Formula & Space group & System & Method & Remark & Result & experiment \\
\hline
AlSr$_{2}$Zn$_{7}$ & C222 & - & DFT-PBEsol & - & lattice parameter along the a axis 6.039 angstrom; b-axis lattice constant 6.057 angstrom; c 10.72 angstrom & - \\
Rb2PoBr6 & Fm-3m & - & DFT-r2SCAN & - & lattice parameter along the a axis 10.97 angstrom & - \\
Br$_{2}$Cl$_{2}$Cs$_{2}$Pb & I4/mmm & - & DFT-HSE06 & - & lattice parameter along the a axis 5.681 angstrom; c 18.30 angstrom; ρ 3.956 g/cc; nearest-neighbor distance averaged over all atoms 3.110 angstrom; minimum distance between any two atoms 2.841 angstrom & - \\
Ag$_{2}$ClF$_{2}$ & Fddd & - & DFT-r2SCAN & - & lattice parameter along the a axis 7.763 angstrom; b-axis lattice constant 9.013 angstrom; c 9.618 angstrom; ρ 5.709 g/cc; nearest-neighbor distance averaged over all atoms 2.264 angstrom; minimum distance between any two atoms 2.212 angstrom & - \\
Sn2S3Te & - & Nb substituting for Sn (next to 4 S and 2 Te) in a sheet, 1 in 12 & DFT-r2SCAN & - & lattice parameter along the a axis 7.576 angstrom; b-axis lattice constant 13.10 angstrom; vertical distance between the top and bottom atoms 3.758 angstrom; average of the 6 shortest interatomic distances from the doping site 2.603 angstrom; per-atom area change ΔA/A$_{0}$ 0.201 % & - \\
K$_{2}$Na$_{2}$SeTe & P4mm & Te-site As, 1 of 8 replaced & DFT-r2SCAN & - & lattice parameter along the a axis 4.868 angstrom; c 8.020 angstrom; average of the 9 shortest interatomic distances from the doping site 3.312 angstrom; relative variation of the volume per atom -0.687 % & - \\
B$_{4}$Ir$_{4}$La & P4$_{2}$/n & - & DFT-r2SCAN & - & lattice parameter along the a axis 7.718 angstrom; c 3.959 angstrom; ρ 13.39 g/cc; nearest-neighbor distance averaged over all atoms 2.094 angstrom; minimum distance between any two atoms 1.878 angstrom & a = 7.672, c = 3.974 Å (diffraction) \\
Al$_{4}$CoRhRu$_{2}$ & R3m & - & DFT-PBEsol & - & lattice parameter along the a axis 4.159 angstrom; c 20.38 angstrom; ρ 7.700 g/cc; nearest-neighbor distance averaged over all atoms 2.508 angstrom; minimum distance between any two atoms 2.476 angstrom & - \\
CrCu$_{7}$ & Fm-3m & Cu-site Ni (next to 2 Cr and 10 Cu), 1 of 28 replaced & DFT-r2SCAN & - & lattice parameter along the a axis 7.249 angstrom; average of the 12 shortest interatomic distances from the doping site 2.550 angstrom; relative variation of the volume per atom -0.461 % & - \\
IrCo2Ni & - & (11-20) film, about 8 Å thick & DFT-PBEsol & - & lattice parameter along the a axis 4.480 angstrom; b-axis lattice constant 8.060 angstrom; nearest-neighbor distance averaged over all atoms 2.404 angstrom; vertical distance between the top and bottom atoms 6.529 angstrom & - \\
MoSe$_{2}$Te$_{4}$W$_{2}$ & P-6m2 & - & r²SCAN+rVV10 & - & lattice parameter along the a axis 3.457 angstrom; c 21.47 angstrom & - \\
MgBi2O6 & P42/mnm & Sb substituting for Bi, 6.25% Sb & DFT-HSE06 & - & lattice parameter along the a axis 4.820 angstrom; c 9.652 angstrom; average of the 6 shortest interatomic distances from the doping site 1.995 angstrom; relative variation of the volume per atom -0.772 % & - \\
Al$_{3}$As$_{4}$Ga$_{4}$P$_{3}$ & Cm & - & DFT-HSE06 & - & lattice parameter along the a axis 28.23 angstrom; b-axis lattice constant 3.959 angstrom; c 5.581 angstrom & - \\
Co21B6Ge2 & Fm-3m & Mn substituting for Co (next to 12 Co), 1 in 21 & DFT-PBEsol & - & lattice parameter along the a axis 10.28 angstrom; average of the 12 shortest interatomic distances from the doping site 2.444 angstrom; relative variation of the volume per atom -0.544 % & - \\
Rb3MnH5 & I4/mcm & Co substituting for Mn, 1 in 4 & DFT-r2SCAN & not the ground state & lattice parameter along the a axis 7.892 angstrom; c 11.93 angstrom; average of the 4 shortest interatomic distances from the doping site 1.646 angstrom; relative variation of the volume per atom -1.387 % & - \\
Hf5N4 & R-3m & Ti substituting for Hf (site 1 of 3), 1 in 20 & DFT-r2SCAN & - & lattice parameter along the a axis 3.180 angstrom; c 39.31 angstrom; average of the 6 shortest interatomic distances from the doping site 2.242 angstrom; relative variation of the volume per atom -0.824 % & - \\
GeSb$_{2}$Sc$_{2}$Te$_{7}$ & P-3m1 & Te-site As (next to 3 Sc), 1 of 21 replaced & r²SCAN+rVV10 & - & lattice parameter along the a axis 4.185 angstrom; c 23.78 angstrom; average of the 3 shortest interatomic distances from the doping site 2.587 angstrom; relative variation of the volume per atom -2.451 % & - \\
Ba2Ag2Sn & C2/c & - & DFT-r2SCAN & - & lattice parameter along the a axis 10.93 angstrom; b-axis lattice constant 6.349 angstrom; c 9.227 angstrom; ρ 6.540 g/cc; nearest-neighbor distance averaged over all atoms 3.091 angstrom; conventional unit-cell parameter β 105.0 deg & - \\
ThS2 & Fm-3m & - & DFT-r2SCAN & - & lattice parameter along the a axis 6.680 angstrom & - \\
F$_{6}$NbV & Fm-3m & Nb-site Hf, 1 of 4 replaced & DFT-r2SCAN & not the ground state & lattice parameter along the a axis 8.065 angstrom; average of the 6 shortest interatomic distances from the doping site 1.994 angstrom; relative variation of the volume per atom 0.877 % & - \\
Al$_{4}$As$_{6}$GaIn & P3m1 & - & DFT-r2SCAN & - & lattice parameter along the a axis 4.051 angstrom; c 20.05 angstrom & - \\
Ag$_{2}$In$_{2}$Sn & P4/mbm & - & DFT-r2SCAN & - & lattice parameter along the a axis 8.232 angstrom; c 3.319 angstrom; ρ 8.329 g/cc; nearest-neighbor distance averaged over all atoms 2.945 angstrom; minimum distance between any two atoms 2.853 angstrom & - \\
AlCoMn$_{2}$ & F-43m & Co-site Si, 1 of 8 replaced & DFT-r2SCAN & - & lattice parameter along the a axis 5.983 angstrom; average of the 8 shortest interatomic distances from the doping site 2.681 angstrom; relative variation of the volume per atom 3.825 % & - \\
Cd7S3Se2Te2 & Imm2 & - & DFT-r2SCAN & - & lattice parameter along the a axis 4.346 angstrom; b-axis lattice constant 30.51 angstrom; c 6.105 angstrom & - \\
CaGe$_{2}$MnO$_{7}$ & C2 & O-site Cl (site 2 of 4), 1 of 21 replaced & DFT-HSE06 & - & lattice parameter along the a axis 6.641 angstrom; b-axis lattice constant 8.543 angstrom; c 4.821 angstrom; average of the 2 shortest interatomic distances from the doping site 2.331 angstrom; relative variation of the volume per atom 4.363 % & - \\
Cu$_{2}$Sc$_{2}$Sn & Cmmm & - & DFT-r2SCAN & - & lattice parameter along the a axis 4.183 angstrom; b-axis lattice constant 13.16 angstrom; c 3.298 angstrom; ρ 6.140 g/cc; nearest-neighbor distance averaged over all atoms 2.603 angstrom; minimum distance between any two atoms 2.446 angstrom & - \\
Ag$_{2}$BeSe$_{4}$Sn & I-42m & - & DFT-r2SCAN & - & lattice parameter along the a axis 5.556 angstrom; c 12.68 angstrom & - \\
4H-niobium diselenide & - & Nb-site W (site 3 of 3), 1 of 12 replaced & r²SCAN+D3(BJ) & - & lattice parameter along the a axis 3.448 angstrom; average of the 6 shortest interatomic distances from the doping site 2.549 angstrom; relative variation of the volume per atom -0.706 % & - \\
Mg3RuPd2Ge3 & P-62m & - & DFT-r2SCAN & - & lattice parameter along the a axis 7.213 angstrom; c 3.210 angstrom; ρ 6.942 g/cc; nearest-neighbor distance averaged over all atoms 2.639 angstrom; average distance from Ge to its 4 nearest neighbors 2.596 angstrom & - \\
AlCo$_{2}$Mn & Fm-3m & Co-site Sn, 1 of 16 replaced & DFT-PBEsol & - & lattice parameter along the a axis 5.692 angstrom; average of the 8 shortest interatomic distances from the doping site 2.593 angstrom; relative variation of the volume per atom 3.619 % & - \\
CoSe$_{6}$Ta$_{2}$ & C2/m & - & r²SCAN+rVV10 & - & lattice parameter along the a axis 12.72 angstrom; b-axis lattice constant 3.356 angstrom; c 10.43 angstrom; ρ 7.594 g/cc; nearest-neighbor distance averaged over all atoms 2.449 angstrom; conventional unit-cell parameter β 118.5 deg & - \\
YRh4B4 & P42/nmc & Ag substituting for Rh, 6.25% Ag & DFT-r2SCAN & - & lattice parameter along the a axis 5.318 angstrom; c 7.454 angstrom; average of the 5 shortest interatomic distances from the doping site 2.348 angstrom; relative variation of the volume per atom 0.848 % & - \\